First-principles data

[PBE+U] BaEu2Ir4Ge16 (I4/mmm, #139): net moment = 0.60 μB per atom
[PET-OMAD-S (machine-learned potential)] ZrMoN2 (P-6m2), +1% biaxial strain in the (0001) plane: energy relative to the unstrained cell = 3.897 meV/atom, mean in-plane stress, positive in tension = 4.849 GPa
[PET-OMAD-S (machine-learned potential)] InBP2 (R3m, #160): bulk modulus = 88 GPa
[MS2] KNbS3 (R3m, #160): volume = 23.7 Å³ per atom
[PET-MAD-S 1.6 (machine-learned potential)] willemite-II Si3N4 (I-43d), at 4 GPa: volume = 9.4 Å³ per atom [observed: Si3N4 (P63/m) at ambient pressure: volume = 10.39 Å³/atom (150 K, diffraction)]
[PBEsol] bcc Ca: volume = 40.4 Å³ per atom [observed: Ca (Fm-3m): volume = 43.34 Å³/atom (diffraction)]
[vdW-DF2] CaMn2Ge2 (I4/mmm, #139): net moment = 0.89 μB per atom
[CHGNet 0.3.0 (machine-learned potential)] polar orthorhombic ZrO2, -3% biaxial strain parallel to (001): energy relative to the unstrained cell = 21.95 meV/atom, mean in-plane stress, positive in tension = -10.44 GPa
[PBE] In2Cu (Fm-3m, #225): lowest optical phonon at the zone centre (negative if imaginary) = 118.5 cm⁻¹
[PBE] VSnSe4, 2D form: theoretical band gap = 0.00 eV
[r2SCAN] Mn3ZnN (Pm-3m), on the lattice of Ni3ZnN: net moment = 1.87 μB per atom
[r2SCAN+D3(BJ)] HgBr (I4/mmm), +3.38% shear strain between [110] and [001]: mean distance to the nearest neighbour = 2.589 Å, shortest distance from Br to its first shell of neighbours = 2.589 Å, longest distance from Br to its first shell of neighbours = 2.589 Å
[rSCAN] ScVSi2 (Pmn21, #31) (remark: doubtful: it includes the strain energy of another functional's geometry): energy of formation = -0.63 eV per atom
[r2SCAN] MoP (P63/mmc, #194), uniaxial strain ∥ [1-100]: -3%: energy relative to the unstrained cell = 12.38 meV/atom, uniaxial stress, positive in tension = -9.158 GPa
[r2SCAN] B2AsSb (Pmm2, #25): density = 5.723 g/cm³, mean distance to the nearest neighbour = 2.155 Å, lattice constant a = 3.548 Å, lattice constant b = 3.548 Å, lattice constant c = 15.10 Å, mean distance from the B site to its 4 nearest neighbours = 2.176 Å
[PBE] S (P3121, #152) (remark: doubtful: it relaxed to a cell whose proportions differ from the given one's by over 8%; without LO-TO splitting): top optical phonon = 486 cm⁻¹ [observed: S (orthorhombic S8, Fddd): highest zone-centre phonon = 470 cm⁻¹ (powder, Raman)]